At the r2SCAN+SOC level, tetragonal TaZrInAl [P4mm] shows a volume per atom of 19.1 Å³/atom. At the PBEsol level, orthorhombic ZrNiSi3 [Cmmm] (under 12 GPa pressure) shows a volume per atom of 13.8 Å³/atom. At the SevenNet-l3i5 (machine-learned potential) level, rhombohedral NaCdF3 [R3c] shows a volume per atom of 15.1 Å³/atom. According to r2SCAN, triclinic SrMg2Ti2O7 [P1] has a volume per atom of 11.1 Å³/atom. In experiments on unstrained LiLa2RuO6 (P21/c), the volume is 12.20 Å³/atom (diffraction). At the r2SCAN level, monoclinic LiLa2RuO6 [P21/c] (-2% [100] uniaxial strain) shows a volume per atom of 12.2 Å³/atom. At the HISS level, tetragonal ZrNbMo2Cr4C4 [I4mm] (under 7.5 GPa pressure) shows a volume per atom of 10.9 Å³/atom. As measured, Pb4Sb6S13 (P1) at ambient pressure has a volume of 25.01 Å³/atom (diffraction). At the r2SCAN+rVV10 level, Pb4Sb6S13 [P1] (at 0.5 GPa) shows a volume per atom of 24.5 Å³/atom. Experimentally, MnPd (P4/mmm) has a volume of 14.84 Å³/atom (diffraction). According to r2SCAN, L10 MnPd has a volume per atom of 14.9 Å³/atom. Experiment gives C27H20OSe2 (P-1) a volume of 11.08 Å³/atom (298 K, diffraction). At the rVV10 level, triclinic C27H20OSe2 [P-1] shows a volume per atom of 10.5 Å³/atom. According to vdW-DF, trigonal CoAgSn2 [P-3m1] has a volume per atom of 21.7 Å³/atom. At the r2SCAN+rVV10 level, trigonal ZrHfSnTe6 [P3m1] shows a volume per atom of 31.8 Å³/atom. At the PBEsol level, InB6N4Sb3 [Imm2] shows a volume per atom of 11.8 Å³/atom. At the r2SCAN level, tetragonal ordered Cd0.5Hg0.5Se [P-4m2] shows a volume per atom of 29.3 Å³/atom. According to rev-vdW-DF2, SnVMoS6 [P3m1] has a volume per atom of 19.2 Å³/atom. In experiments on unstrained GaSe (P63mc), the volume is 24.41 Å³/atom (diffraction). At the HSE06+D3 level, 4H-GaSe (-1.2% [1-100] uniaxial strain) shows a volume per atom of 24.9 Å³/atom. At the PET-OMat-S (machine-learned potential) level, orthorhombic BaCu2O3 [Cmmm] shows a volume per atom of 15.5 Å³/atom. According to PBEsol, rhombohedral NiGe3S2Te2 [R-3m] has a volume per atom of 19.8 Å³/atom. At the LDA level, cubic AgAuSn [F-43m] shows a volume per atom of 21.3 Å³/atom. At the r2SCAN level, orthorhombic FeCoNi [Pnma] shows a volume per atom of 11.0 Å³/atom. At the PBEsol level, hexagonal Ni3N [P6322] (+1% isotropic strain within the (10-10) plane) shows a volume per atom of 9.6 Å³/atom. According to PET-OMat-S (machine-learned potential), hexagonal Ru7Ni3 [P-6m2] has a volume per atom of 13.0 Å³/atom. At the SevenNet-l3i5 (machine-learned potential) level, orthorhombic LaBi2 [Cmce] shows a volume per atom of 33.8 Å³/atom. At the PBEsol level, tetragonal CoZn3 [I4/mmm] shows a volume per atom of 12.4 Å³/atom. According to PBEsol, monoclinic Cu4Zr2Te5S [Cm] has a volume per atom of 23.2 Å³/atom. At the r2SCAN level, tetragonal CuCo2Al3 [I4/mmm] shows a volume per atom of 11.8 Å³/atom. According to PET-MAD-S 1.6 (machine-learned potential), tetragonal ScZrRuIn [P4mm] has a volume per atom of 19.9 Å³/atom. According to MS2, PbGe3Te4 [R3m] (at 1 GPa) has a volume per atom of 27.6 Å³/atom. According to r2SCAN, monoclinic CsIBr [C2/m] (ordering with C2/m symmetry, 50% of pairs unlike) has a volume per atom of 51.9 Å³/atom. At the HSE06 level, tetragonal Ca2MgAsN [P4/mmm] shows a volume per atom of 19.2 Å³/atom. According to PET-MAD-S 1.6 (machine-learned potential), AuCu3Sn4 [P-3m1] (-1% uniaxial strain along [11-20]) has a volume per atom of 19.7 Å³/atom. According to PBEsol, monoclinic Ce2IrGe [P21/m] has a volume per atom of 22.6 Å³/atom. According to PET-OMat-S (machine-learned potential), monoclinic WMo6 [C2/m] (-0.8% isotropic strain within the (001) plane) has a volume per atom of 15.7 Å³/atom.